Calculated properties

MgI2 (magnesium iodide) (space group No. 166), -1.5% biaxial strain in the (0001) plane by PBE+D3(BJ) -> lattice constant a 4.062 Å, lattice constant c 20.71 Å, density 4.681 g/cm³, mean distance to the nearest neighbour 2.896 Å, shortest distance from I to its first shell of neighbours 2.896 Å, longest distance from I to its first shell of neighbours 2.896 Å; vs measured: unstrained MgI2 (P-3m1): density = 4.43 g/cm³ (298 K)
alpha-silicon nitride, -2.4% biaxial strain in the (10-10) plane, other dimensions held by PBE+D3(BJ) -> calculated smallest direct gap 4.518 eV; vs measured: unstrained Si3N4 (P31c): optical gap = 5.6 eV (powder, diffuse reflectance edge)
O6 Sn1 Sr2 Ti1 (space group No. 87), +2.4% biaxial strain in the (001) plane by rigid-ion Morse (force field) (remark: doubtful) -> volume 13.1 Å³/atom
BaSrHf2O6 (space group Imm2), at 10 GPa by vdW-DF-C09 -> calculated band gap 3.97 eV
InGaP2 (space group P3m1), -1.5% biaxial strain in the (0001) plane by DFT (PBEsol) -> strain normal to the (0001) plane 0.721 %
BSb, sheet by r2SCAN meta-GGA (remark: without LO-TO splitting) -> highest zone-center phonon frequency 725 cm-1
Ba2SnPbO6 (space group P4/mmm) by DFT (PBE) -> volume 15.6 Å³/atom
K2As2SnS6 (space group P-3) by SevenNet-0 (machine-learned potential) (remark: doubtful) -> formation energy -0.61 eV/atom
N3 Na1 Si2 (space group No. 36), +3.38% shear strain between [100] and [001] by DFT (PBEsol) -> mean distance to the nearest neighbour 1.829 Å, shortest distance from Na to its first shell of neighbours 2.401 Å, longest distance from Na to its first shell of neighbours 2.595 Å
ordered Al0.25Ga0.75N (space group No. 187) by HSE06@PBE -> calculated band gap 2.60 eV; vs measured: Al0.25Ga0.75N (alloy, P63mc): band gap = 3.95 eV (film, 106 nm, 300 K, spectroscopic ellipsometry)
LuF3 (lutetium trifluoride) (space group No. 164) by DFT-LDA -> volume 13.2 Å³/atom
As1 B3 In1 N3 (space group No. 25), at 2 GPa by PBE+D3(BJ) -> volume 16.4 Å³/atom